GGA-PBEsol gives a neutral Cr antisite on the Fe site in L21 AlFe2Cr (calculated in a cell of 32 atoms) a mean outward shift of the defect site's first shell of neighbours of -0.009 Å and a largest shift of a host atom of 0.048 Å. GGA-PBEsol gives Sn2CdCaO6 (#146) a volume of 13.6 Å³ per atom. PBEsol+D3(BJ) gives Si3Sn2C (#150) a formation energy of 0.19 eV per atom. HSE06@PBE predicts that an isolated sheet of In2SeS (#160) (thickness of 2 layers) has a computed band gap of 1.85 eV. GGA-PBEsol predicts that a neutral vacant O site in Zn2SiO4 phase II (28-atom cell, chemical potentials of the pure elements) has a formation energy of 5.00 eV. MACE-MPA-0 (machine-learned potential) predicts that EuAu5 (P6/mmm) has a volume of 21.8 Å³ per atom. Measurements on it find a volume of 20.53 Å³/atom (diffraction). HSE06@PBE predicts that Na on the Li site in LiGeTaO5 (#15) (sublattice concentration 1/4) has a computed widest gap near the Fermi level of 5.747 eV and a computed gap between filled and empty levels of 5.747 eV. MACE-MPA-0 (machine-learned potential) predicts that CoFeSeTe (#25) (remark: doubtful: it includes the strain energy of another functional's geometry) has a formation energy of -0.18 eV per atom. GGA-PBEsol gives the (10-10) surface of wurtzite ZnS (P63mc) (13.1 Å film) an ionization potential of 5.97 eV. In experiments on ZnS (phase not stated), the ionisation energy is 7.5 eV (photothreshold). PET-MAD-S 1.6 (machine-learned potential) predicts that ZrTe2 (P-3m1) (remark: doubtful: it includes the strain energy of another functional's geometry) has a formation energy of -1.04 eV per atom. Measurements on it find a formation enthalpy of -294.1 kJ/mol (powder, 298.15 K, fluorine combustion calorimetry). GGA-PBE gives a (100)-oriented TiSi surface (#65) (film 9.0 angstroms in thickness) a work function of 3.83 eV. GGA-PBE gives a (10-10)-oriented wurtzite CdTe surface (film 12.1 angstroms in thickness) an ionization potential of 5.31 eV. Experiment gives CdTe (F-43m) an ionisation energy of 5.9 eV (sum of gap and electron affinity). r²SCAN predicts that AlScIn4N6 (#156) has a formation energy of -0.58 eV per atom. GGA-PBE predicts that a neutral vacant Al site (site 1 of 4) in Al4As3Sb (#156) (calculated in a cell of 32 atoms) (remark: doubtful) has a net spin moment of the cell of 0.987 μB. GGA-PBEsol gives a neutral Te antisite on the Se site in a sheet of Bi2Te2Se (supercell of 35 atoms at an in-plane biaxial strain of -1%) an electron affinity of 4.38 eV. GGA-PBE gives a (11-20)-oriented CuCo surface (#187) (film 6.1 angstroms in thickness) a density of states within about 0.2 eV of the Fermi level of 1.041 states/eV per atom and a largest spin moment on one atom of 1.819 μB. PET-MAD-S 1.6 (machine-learned potential) predicts that CsScBr2Cl (P4/mmm) has a shear modulus (Hill average) of 18.02 GPa, a Young's modulus (Hill average) of 45.56 GPa and a highest zone-centre vibration of the computed cell of 294.2 cm⁻¹. GGA-PBEsol predicts that Mg3H2Cl4 (#139) has a lattice constant a of 7.299 Å, a lattice constant c of 7.261 Å, a density of 1.860 g/cm³, a mean distance to the nearest neighbour of 2.134 Å and a shortest distance between two atoms of 1.815 Å. SevenNet-l3i5 (machine-learned potential) predicts that SnZnMgGeO6 (#146) has a volume of 11.1 Å³ per atom. EAM (force field) predicts that the (110) surface of TiNiCu (I4mm) (11.1 Å film) has a surface energy of 1.62 J/m². GGA-PBE predicts that a (10-10)-oriented Al6Cu2Ru surface (#164) (film 14.1 angstroms in thickness) has a work function of 4.44 eV. HSE06@PBE predicts that a (10-10)-oriented wurtzite ZnO surface (#186) (film 8.5 angstroms in thickness) has a computed band gap of 2.63 eV. Measurements on bulk ZnO (P63mc) find a band gap of 3.2 eV (300 K). rVV10 predicts that Sn2ScSbTe5 (#156) has a density of 5.830 g/cm³, a mean distance to the nearest neighbour of 3.051 Å, a lattice constant a of 4.393 Å, a lattice constant c of 17.76 Å and a mean distance from Sn to its 6 nearest neighbours of 3.213 Å. PET-OMat-S (machine-learned potential) gives a neutral vacant Ge site (next to 1 Ge and 3 Sn) in SnGe3 (#156) (36-site supercell, μ_Ge at the Ge-rich limit) a formation energy of 1.42 eV.